Computed values

Formula, Symmetry, Method, Cell volume per atom [Å³/atom], observed
MgTaO, "Cm, No. 8", DFT-r2SCAN, 12.3, -
SbSe2, "C2/m, No. 12", r²SCAN+rVV10, 28.4, -
Ti4Cr2InGe, "P-4m2, No. 115", DFT-r2SCAN, 16.4, -
In2WO5, "P21/c, No. 14", DFT-r2SCAN, 13.4, -
WNiRu, "P21/m, No. 11", DFT-r2SCAN, 13.2, -
AlGeO3, "P-31m, No. 162", DFT-r2SCAN, 11.7, -
Fe2F5, "P-1, No. 2", r²SCAN+U, 13.2, -
rhombohedral FeF3, "R-3c, No. 167", r²SCAN+U+rVV10, 12.1, volume 12.98 Å³/atom (diffraction)
HfTi4Cu8Al3, "Pm-3m, No. 221", DFT-PBEsol, 13.8, -
FePd2Se2, "Ibam, No. 72", DFT-r2SCAN, 16.7, -
β-Si3N4, P63/m, DFT-r2SCAN, 10.4, "volume 10.39 Å³/atom (200 K, diffraction)"
Co2B2O3Se3, "P-1, No. 2", r²SCAN+rVV10, 14.7, -
AgSbS2, "P21/c, No. 14", DFT-r2SCAN, 23.4, AgSbS2 (C2/c): volume 23.17 Å³/atom (diffraction)
ZrGe7, P2/c, DFT-r2SCAN, 21.5, -
ZrRu2O7, "C2/c, No. 15", r²SCAN+rVV10, 11.2, -
NaLiHgO2, P4/nmm, DFT-r2SCAN, 14.6, -